Simulation summary

mBJ gives KBiO2 (potassium bismuth oxide) (R-3m, No. 166) (on the lattice of RbBiO2) a calculated direct band gap of 2.759 eV. GW (G0W0 from PBE) predicts that yttrium orthoniobate (YNbO4) (Cmmm, No. 65) (at 7.5 GPa) has a calculated direct band gap of 3.809 eV. Experiment gives YNbO4 (C2/c) at ambient pressure a band gap of 4.1 eV (powder, absorption edge and luminescence excitation).